Calculated properties

compound  symmetry  case  lab value  theory  remark  result
MnCd₃Se₄  Pmm2, #25  -  -  MACE-MPA-0 (machine-learned potential)  -  elastic Debye temperature 174.7 K
La3Ti2N3O4  I-4m2  -1.5% uniaxial strain along [001], other dimensions held  -  GGA-PBEsol  -  computed smallest direct gap 0.872 eV
CoFe3B4  Pm  -1.2% biaxial strain in the (010) plane  -  MACE-MPA-0 (machine-learned potential)  -  volume 7.7 Å³ per atom
AlGa₂N₃  P3m1, #156  ordering with P3m1 symmetry, 17% of pairs unlike  -  GGA-PBE  -  volume 11.4 Å³ per atom
NbRuSr₂O₆  P4/mmm, #123  -  -  MACE-MPA-0 (machine-learned potential)  -  bulk modulus 158 GPa
ScGa2AlO6  R3  -1.5% biaxial strain in the (0001) plane  -  GGA-PBEsol  -  lowest optical phonon at the zone centre (negative if imaginary) 175.8 cm⁻¹; mean electronic relative permittivity 4.189; long-wavelength refractive index (mean over directions) 2.047; birefringence (extraordinary less ordinary index) -0.039
ordered TiGa₀.₅Al₀.₅  Cmmm, #65  uniaxially strained by -0.75% along [010]  -  GGA-PBE  -  lattice constant a 5.644 Å; lattice constant b 8.001 Å; lattice constant c 2.830 Å; density 5.000 g/cm³; mean distance to the nearest neighbour 2.822 Å; shortest distance from Al to its first shell of neighbours 2.822 Å
BeCd₂MgS₄  P3m1, #156  -  -  PET-OMat-S (machine-learned potential)  -  bulk modulus 57 GPa
Ga₄MgBa  Pmmm, #47  -  -  MACE-MPA-0 (machine-learned potential)  without LO-TO splitting  highest zone-center phonon frequency 244 cm⁻¹
NiRuGe₂  Pmn2₁, #31  biaxial ε∥ = -1%, (010) plane  -  r²SCAN  -  longest distance from Ni to its first shell of neighbours 2.570 Å; strain normal to the (010) plane 0.883 %
Fe₃Lu₂Si₅  Ibam, #72  -  -  PET-OMat-S (machine-learned potential)  -  bulk modulus 158 GPa
SnZrBa₂O₆  P4/mmm, #123  -  -  GGA-PBE  -  volume 14.9 Å³ per atom
Ga₁₂PtEu₄  Im3̄m, #229  -  -  PBE+U  -  largest spin moment on one atom 6.690 μB
fluorite PrO₂  Fm3̄m, #225  P = 4 GPa  PrO2 (Fm-3m) at ambient pressure: volume = 13.08 Å³/atom (diffraction)  GGA-PBEsol  -  volume 12.5 Å³ per atom
InSc₂BiN₄  P4/mmm, #123  biaxial ε∥ = -1%, (001) plane  -  LDA  -  density of states within about 0.2 eV of the Fermi level 0.123 states/eV per atom
Si2O3H2  R-3  -1.2% uniaxial strain along [0001]  -  rev-vdW-DF2  -  energy relative to the unstrained cell 0.125 meV/atom; uniaxial stress, positive in tension -0.129 GPa
Pd₃CoFe₃  I4mm, #107  -  -  LDA  -  net magnetic moment 1.54 μB per atom
TaSi₄C₂Ge₃  R3m, #160  -  -  vdW-DF  doubtful: it includes the strain energy of another functional's geometry  formation energy 0.33 eV per atom
Te₂MoO₉  P4/mmm, #123  -  -  PET-OMat-S (machine-learned potential)  -  volume 13.9 Å³ per atom
ordered W₀.₁₂₅Mo₀.₈₇₅N  P3m1, #156  biaxial ε∥ = +1%, (0001) plane  -  r²SCAN  -  volume 10.2 Å³ per atom
ordered ZnGa₁.₇₅Al₀.₂₅  Amm2, #38  -  -  GGA-PBEsol  -  density 6.024 g/cm³; mean distance to the nearest neighbour 2.584 Å; lattice constant a 4.220 Å; lattice constant b 8.337 Å; lattice constant c 12.17 Å; mean distance from the Zn site to its 8 nearest neighbours 2.591 Å
TaBiPb₂O₆  Amm2, #38  -  -  GGA-PBEsol  -  volume 16.6 Å³ per atom
Ta2O5  Cmmm  +4.5% shear strain between [010] and [100]  unstrained Ta2O5 (Amm2): band gap = 4.0 eV (powder, diffuse reflectance)  LDA  -  computed smallest direct gap 2.895 eV
ordered Ge₁.₅Si₁.₅N₄  R3̄m, #166  biaxial ε∥ = +1.5%, (0001) plane  -  GGA-PBE  -  volume 9.6 Å³ per atom